potassium iodide in No. 225, at the r2SCAN+rVV10 geometry by r²SCAN → high-frequency dielectric constant 2.78; vs experiment: electronic permittivity = 2.68 (rock salt)
cubic perovskite rubidium cobalt fluoride, r2SCAN-D4 optimized structure by PBEsol+U (remark: on the structure from r²SCAN+D4) → high-frequency dielectric constant 2.69; vs experiment: electronic permittivity = 2.18 (infrared reflectivity fit)
Ba3V4O13 in No. 15, at the r2SCAN+rVV10 geometry by r²SCAN → high-frequency dielectric constant 3.38
chalcopyrite AgGaS2 in I-42d, on the r2SCAN+rVV10 structure by r²SCAN → high-frequency dielectric constant 6.27; vs experiment: electronic permittivity = 5.7 (optical reflectivity)
monoclinic zinc tungstate, at the r2SCAN+rVV10 geometry by r²SCAN → high-frequency dielectric constant 4.94
rock-salt rubidium chloride in No. 225 by RPBE → high-frequency dielectric constant 2.14; vs experiment: electronic permittivity = 2.2
CsCl-type cesium bromide in No. 221 by GGA-PBE → high-frequency dielectric constant 2.93; vs experiment: electronic permittivity = 2.8 (CsCl type, infrared reflectivity oscillator fit)
YVO4 in I41/amd, on the r2SCAN structure by HSE (remark: on the structure from r²SCAN) → high-frequency dielectric constant 3.77
scheelite-type lead molybdate by r2SCAN0 → high-frequency dielectric constant 4.43
YInO3 in P63cm by GGA-PBEsol → high-frequency dielectric constant 4.49
chalcopyrite cadmium silicon arsenide, structure relaxed at the r²SCAN level by r2SCAN with spin-orbit coupling (remark: by independent particles and with the shift to HSE06's gap) → high-frequency dielectric constant 10.7; vs experiment: electronic permittivity = 11.6 (in the basal plane)
fluorite-type SrCl2 in Fm-3m by PBE0 → high-frequency dielectric constant 2.70; vs experiment: electronic permittivity = 2.72 (fluorite)
cubic perovskite strontium titanate by r²SCAN → high-frequency dielectric constant 5.63; vs experiment: electronic permittivity = 6.1 (from refractive index squared)
bismuth telluroiodide in No. 156 by RPBE (remark: it relaxed far from the starting structure) → high-frequency dielectric constant 7.17; vs experiment: electronic permittivity = 19 (in the basal plane)
tetragonal barium peroxide in No. 139 by GGA-PBEsol → high-frequency dielectric constant 3.67
wolframite-type MnMoO4 in P2/c by B3LYP → high-frequency dielectric constant 5.36
CuB2O4 in I-42d, on the r2SCAN structure by r2SCAN with independent particles and r2SCAN's gap → high-frequency dielectric constant 3.72
CdCl2-type NiI2 in R-3m by PBE+D3 → high-frequency dielectric constant 13.3
cubic strontium fluoride, structure relaxed at the r²SCAN level by r2SCAN with independent particles and HSE06's gap → high-frequency dielectric constant 2.13; vs experiment: electronic permittivity = 2.08 (fluorite)
CdCl2-type CoCl2 in R-3m by GGA-PBE → high-frequency dielectric constant 5.46
YIG garnet, at the r2SCAN+rVV10 geometry by HSE (remark: on the structure from r²SCAN+rVV10) → high-frequency dielectric constant 4.61; vs experiment: electronic permittivity = 4.84 (garnet)
BaTi5O11 in P21/c by BLYP → high-frequency dielectric constant 5.72
brucite magnesium hydroxide, r2SCAN-D4 optimized structure by r²SCAN → high-frequency dielectric constant 2.52; vs experiment: electronic permittivity = 2.5 (brucite, single crystal, along c, square of measured refractive index)
rock-salt rubidium fluoride by RPBE → high-frequency dielectric constant 1.96; vs experiment: electronic permittivity = 1.96 (square of refractive index)
rock-salt silver bromide by PBE+D3 → high-frequency dielectric constant 6.15; vs experiment: electronic permittivity = 4.62 (298 K)
chalcopyrite zinc tin phosphide, structure relaxed at the r²SCAN level by r2SCAN with independent particles and G0W0's gap → high-frequency dielectric constant 9.91; vs experiment: electronic permittivity = 8.08 (chalcopyrite, 300 K)
zincospiroffite (Zn2Te3O8) by PBE+D3 → high-frequency dielectric constant 4.50
ErFeO3 orthoferrite by PBE+D3 → high-frequency dielectric constant 12.7
potassium trimolybdate in No. 15 by HSE → high-frequency dielectric constant 2.86
KIO4 in I41/a by r2SCAN0 → high-frequency dielectric constant 2.48
B1 sodium bromide by r2SCAN0 → high-frequency dielectric constant 2.64; vs experiment: electronic permittivity = 2.63
ScF3 in Pm-3m, on the r2SCAN structure by HSE (remark: on the structure from r²SCAN) → high-frequency dielectric constant 2.01